Simulation summary

LuCuAsI in P3m1 | HSE06 | theoretical direct band gap 2.185 eV
In3Al3N5P in P3m1, +0.75% biaxial strain in the (0001) plane | PET-MAD-S 1.6 (machine-learned potential) | elastic strain energy 1.360 meV atom⁻¹ | mean in-plane normal stress in the tension-positive convention 1.928 GPa
TaNbO5 in Immm, #71, at 3 GPa | PBE | theoretical energy gap 1.89 eV
HZO (HfZrO4) in C2/m, #12, on the lattice of HfTiO4 | r2SCAN | avg. NN distance r_NN 1.943 Å | avg. NN distance at the Zr site (6 neighbors) 2.057 Å
titanium dioxide-II in Pbcn, #60 | LDA | volume 9.9 Å^3/atom [observed: TiO2 (P42/mnm): volume = 10.41 Å³/atom (diffraction)]
Nb4C3N in Pm-3m, #221, on the lattice of V4C3N | PBEsol | avg. NN distance r_NN 2.054 Å | avg. NN distance at the Nb site (6 neighbors) 2.054 Å
PtTa4C4Sn in P3m1 | AM05 | DOS near E_F (about ±0.2 eV) 0.591 states/eV per atom
PbSi2 in C2/m, #12 | PBE | DOS near E_F (about ±0.2 eV) 0.095 states/eV per atom
Au5Ag6Sb3 in P3m1, #156 | r2SCAN (remark: doubtful) | DOS near E_F (about ±0.4 eV) 0.315 states/eV per atom
CoCu2Ag3In6 in P2/m | PET-OMat-S (machine-learned potential) | ΔH_f 0.04 eV atom⁻¹
trigonal selenium in P3121, #152, +2% biaxial strain in the (0001) plane | r2SCAN+D3(BJ) | cell parameter along the c axis 4.980 Å | ρ 4.687 g/cm^3 | avg. NN distance r_NN 2.377 Å | shortest Se–neighbor distance in the first coordination shell 2.377 Å | longest center-to-vertex distance in the Se coordination polyhedron 2.377 Å | strain along the (0001) plane normal -0.847 % [observed: unstrained Se (hexagonal-rhombohedral, P3121): density = 4.792 g/cm³ (293 K); unstrained Se (trigonal A8, P3121): a = 4.364, c = 4.959 Å (298 K)]
LiBeP in P4/nmm, #129, +1.5% biaxial strain in the (001) plane | LDA | theoretical direct band gap 1.514 eV
Sn4S4Se3Te in P3m1, #156, +2% uniaxial strain along [11-20], other dimensions held | PBE+D3(BJ) | DOS near E_F (about ±0.4 eV) 0.159 states/eV per atom | elastic strain energy 2.866 meV atom⁻¹ | uniaxial tensile stress (negative in compression) 1.896 GPa
K2Zn6O7 in P42/mnm, #136, +1.5% biaxial strain in the (100) plane | r2SCAN | volume 13.3 Å^3/atom [observed: unstrained K2Zn6O7 (P42nm): volume = 13.20 Å³/atom (diffraction)]
TaTi2VSi4 in Pmm2, #25, at 4 GPa | PBEsol | unit-cell edge length a 3.453 Å | b-axis length 7.487 Å | cell parameter along the c axis 4.295 Å | ρ 6.581 g/cm^3 | avg. NN distance r_NN 2.536 Å | shortest Si–neighbor distance in the first coordination shell 2.525 Å
BiSn in Fm-3m | PW91 (remark: doubtful: the k-mesh, or the interpolation on it, may be too coarse) | DOS near E_F (about ±0.2 eV) 0.617 states/eV per atom | mean magnitude of the group velocity on the Fermi surface 12.61 10⁵ m/s